{"formula": "KInCl₃", "sg": "No. 148", "xc": "N12", "electron effective mass [m_0]": 0.63}
{"formula": "C₇H₁₁NO₄", "sg": "No. 4", "xc": "rVV10", "softest optical mode frequency at q = 0 (negative if unstable) [cm-1]": 35.02}
{"formula": "EuMg₅", "sg": "No. 191", "xc": "HSE12s", "bulk modulus [GPa]": 30}
{"formula": "Cd₂Hg₂ZnSe₅", "sg": "No. 119", "case": "+1% uniaxial strain parallel to [001]", "xc": "DFT-HSE06", "theoretical Eg (direct) [eV]": 0.763, "E_strained − E_unstrained [meV per atom]": 0.244, "σ (uniaxial, tension positive) [GPa]": 0.306}
{"formula": "antiperovskite Sr₃SnO", "case": "-3% biaxial strain in (001), no Poisson relaxation", "xc": "DFT (LDA)", "E_strained − E_unstrained [meV per atom]": 21.21, "mean in-plane stress (negative in compression) [GPa]": -4.873}
{"formula": "Mg₂Sn₅S₅Se₂", "sg": "No. 160", "xc": "PET-OMAD-S (machine-learned potential)", "heat of formation [eV/atom]": -0.70}
{"formula": "Pb₄S₂SeTe", "sg": "No. 160", "case": "R3m chemical order, 20% hetero-pairs", "xc": "DFT-r2SCAN", "crystallographic density Dx [g/cm³]": 7.800, "average nearest-neighbour interatomic distance [Å]": 3.050}
{"formula": "GaB₂NP₂", "sg": "No. 156", "xc": "SOGGA", "heat of formation [eV/atom]": -0.47}
{"formula": "C6H18B3Cl6N3Ge3", "sg": "R3c", "case": "on the lattice of C6H18B3Cl6N3Si3", "xc": "rVV10", "bulk modulus [GPa]": 16}
{"formula": "Au₃Ni₄In₂", "sg": "No. 12", "xc": "DFT-r2SCAN", "atomic volume [A^3/atom]": 14.8}
{"formula": "palmierite-type Sr₃V₂O₈", "measured": "volume 14.10 Å³/atom (diffraction)", "xc": "DFT-HSE06", "atomic volume [A^3/atom]": 14.2}
{"formula": "BaNb₂O₆", "sg": "No. 51", "case": "+0.8% biaxial strain parallel to (010)", "xc": "DFT-r2SCAN", "E_strained − E_unstrained [meV per atom]": 1.479, "mean in-plane stress (negative in compression) [GPa]": 2.495}
{"formula": "InPS", "sg": "C2/m", "xc": "r2SCAN+D3(BJ)", "bulk modulus [GPa]": 22}
{"formula": "AuAg₄", "sg": "No. 139", "xc": "DFT-PBEsol", "atomic volume [A^3/atom]": 16.7}
{"formula": "Ba₃ZnO₄", "sg": "No. 167", "xc": "PBEsol+D3(BJ)", "theoretical Eg (direct) [eV]": 2.018}
{"formula": "Fe2AgSe2", "sg": "I4/mmm", "case": "on the lattice of Fe2TlSe2", "xc": "DFT-PBEsol", "N(E) within ~0.2 eV of EF [states/eV per atom]": 0.786, "DOS spin polarization near EF [%]": 6.60, "highest spin moment of any atom [Bohr magnetons]": 2.570, "E_MCA (positive: easy axis, negative: easy plane) [meV per atom]": 0.155, "K_MCA (> 0 for an easy axis) [MJ/m³]": 1.267, "atomic orbital magnetic moment (most magnetic element) [Bohr magnetons]": 0.075}
{"formula": "Ni₂MnFe", "sg": "No. 47", "xc": "DFT-PBEsol", "remark": "doubtful", "cell parameter a [Å]": 3.499, "lattice parameter b [Å]": 3.546, "lattice parameter c [Å]": 10.53, "crystallographic density Dx [g/cm³]": 8.703, "average nearest-neighbour interatomic distance [Å]": 2.463}
{"formula": "GeC", "sg": "P-6m2", "xc": "GFN1-xTB (tight binding)", "atomic volume [A^3/atom]": 11.3}
{"formula": "Zr₃C", "sg": "No. 182", "xc": "r2SCAN+rVV10", "heat of formation [eV/atom]": -0.48}
{"formula": "ZnTeSe₄", "sg": "No. 13", "xc": "PET-OMAD-S (machine-learned potential)", "remark": "without LO-TO splitting", "highest optical phonon frequency at Γ [cm-1]": 262}
{"formula": "Ta2WCo9", "sg": "R3m", "case": "+0.5% biaxial strain in the (10-10) plane", "xc": "DFT-PBEsol", "atomic volume [A^3/atom]": 11.5}
{"formula": "LiNbO3-type ZnSnO₃", "sg": "No. 161", "case": "+1.5% biaxial strain parallel to (11-20)", "xc": "DFT-HSE06", "electron effective mass [m_0]": 0.23}
{"formula": "TaNbCr₂Mo₂", "sg": "No. 44", "xc": "PET-OMat-S (machine-learned potential)", "remark": "without LO-TO splitting", "highest optical phonon frequency at Γ [cm-1]": 366}
{"formula": "CoNi₄Al₅", "sg": "No. 156", "xc": "EAM (force field)", "remark": "doubtful: it relaxed to a cell whose proportions differ from the given one's by over 8%", "atomic volume [A^3/atom]": 13.7}
{"formula": "Mn₂Fe₂Pt₃", "sg": "No. 8", "case": "constrained to the Mn₂Fe₂Co₃ lattice", "xc": "DFT-PBEsol", "average nearest-neighbour interatomic distance [Å]": 2.315, "avg. NN distance at the Pt site (14 neighbors) [Å]": 2.671}
{"formula": "CdRhCl₆", "sg": "No. 148", "xc": "rSCAN", "N(E) within ~0.2 eV of EF [states/eV per atom]": 0.755}
{"formula": "La₂TiScSe₆", "sg": "No. 225", "case": "under 1 GPa", "xc": "DFT-PBEsol", "cell parameter a [Å]": 9.880, "crystallographic density Dx [g/cm³]": 5.816, "average nearest-neighbour interatomic distance [Å]": 2.652, "avg. NN distance at the Ti site (6 neighbors) [Å]": 2.432}
{"formula": "TiPt2CoGe2", "sg": "P-6m2", "case": "at 9 GPa", "xc": "DFT-PBEsol", "atomic volume [A^3/atom]": 13.6}
{"formula": "C₁₂H₁₂F₄CuN₂", "sg": "No. 2", "xc": "rVV10", "heat of formation [eV/atom]": -0.44}
{"formula": "Hf₂Ti₄NiSb", "sg": "No. 6", "case": "-0.8% biaxial strain parallel to (100)", "xc": "HSE12s", "N(E) within ~0.2 eV of EF [states/eV per atom]": 0.704, "E_strained − E_unstrained [meV per atom]": 1.655, "mean in-plane stress (negative in compression) [GPa]": -1.989}
{"formula": "AuVS2", "sg": "R-3m", "case": "at 10 GPa", "xc": "DFT-r2SCAN", "N(E) within ~0.2 eV of EF [states/eV per atom]": 0.415, "Fermi-surface average of vF [10⁵ m/s]": 3.951}
{"formula": "YPtP", "sg": "No. 187", "xc": "DFT-r2SCAN", "theoretical band-gap energy [eV]": 0.00}